compound  symmetry  case  experiment  method  volume [Å^3/atom]
orthorhombic CsPbBr3  -  uniaxial strain ∥ [001]: +1%  unstrained CsPbBr3 (Pnma): volume 39.83 Å³/atom (diffraction)  r2SCAN meta-GGA  38.6
C4H5N3O5  P-1, triclinic  -3.6% isotropic strain within the (001) plane  unstrained C4H5N3O5 (P-1): volume 9.84 Å³/atom (170 K, diffraction)  r²SCAN+D3(BJ)  9.2
Cd2Sn2SiO8  C2/m, monoclinic  at p = 7.5 GPa  -  DFT (PBEsol)  12.0
CuHg2AlSe4  Cm, monoclinic  -  -  r2SCAN meta-GGA  25.4